First-principles data

[HSE06 hybrid DFT] La2GeI2 in R-3m, freestanding sheet, 3 monolayers: calculated electronic band gap = 0.7 eV
[vdW-DF2] Sn2Pt2SSe7 in P1: calculated largest gap near E_F = 0.551 eV, calculated electronic gap between occupied and empty levels = 0.551 eV
[r2SCAN0] La2MoO6 in P21/c, neutral V_{La}, 36-atom host supercell: calculated largest gap near E_F = 3.989 eV, calculated electronic gap between occupied and empty levels = 3.989 eV, net spin magnetization integrated over the cell = 3 Bohr magnetons, highest spin moment of any atom = 0.920 Bohr magnetons [experiment: undoped La2MoO6 (I-42m): band gap = 3.65 eV (powder, absorption edge from reflection spectrum)]
[HSE12s] TaVSi in Pnma: calculated electronic band gap = 0.0 eV
[DFT (PBEsol)] CoSnPb in P4/mbm: cell volume per atom = 19 Å3/atom
[DFT (PBEsol)] Ag2CdSiS3Se in Cm, (010) surface plane, 3.9 Å thick: EA = 3.6 eV
[DFT (PBEsol)] Co2TlSe2 in I4/mmm, (101) surface plane, 7.3 Å thick: surface energy per unit area = 0.5 J m⁻²
[DFT-LDA] CsBiSTe in R3m, (11-20) surface plane, 8.7 Å thick (remark: doubtful: it includes the strain energy of another functional's geometry): surface energy per unit area = 0.4 J m⁻²
[r2SCAN meta-GGA] fully lithiated graphite (LiC6): calculated electronic band gap = 0.0 eV [experiment: band gap = 0 eV (a metal, no gap)]
[DFT (PBEsol)] Sc4FeCo3 in I4/mmm, (100) surface, 4.3 Å film: electronic density of states near the Fermi level (within about 0.2 eV) = 1.179 states/eV per atom, spin polarisation near the Fermi level = -35.41 %, highest spin moment of any atom = 1.912 Bohr magnetons
[MACE-MPA-0 (machine-learned potential)] Sr2ZnNSb in P21/m, In substituting for Zn, 1 in 8: substitution energy = 0.9 eV
[DFT (PBEsol)] AlGa in Amm2, Si_{Al} (next to 8 Al and 2 Ga), 1 out of 15: electronic density of states near the Fermi level (within about 0.4 eV) = 0.387 states/eV per atom
[TM] In7GaAs5Sb3 in R3m, neutral As-on-In antisite (site 5 of 7), 48-atom cell, from the pure elements (remark: doubtful: it includes the strain energy of another functional's geometry): E_f = 1.8 eV
[r2SCAN meta-GGA] Sb5Se8 in F-43m, Te_{Se} (3-fold site), 1 out of 32 (remark: doubtful: the cells may differ in a second way, such as a distortion that only some of them made, so their differences needn't come from the stated change): electronic density of states near the Fermi level (within about 0.4 eV) = 0.205 states/eV per atom
[HSE06 hybrid DFT] Fe3Co2Pt in P-3m1, (10-10) surface, 7.0 Å film: calculated electronic band gap = 0.0 eV
[EAM (force field)] AuAg in P-3m1: cell volume per atom = 17 Å3/atom